Computed values

cubic dipotassium hexaiodoplatinate; GGA-PBEsol; calculated direct gap E_g,dir 0.193 eV; vs experimental value: K2PtI6 (P4/mnc): band gap = 1.36 eV (powder)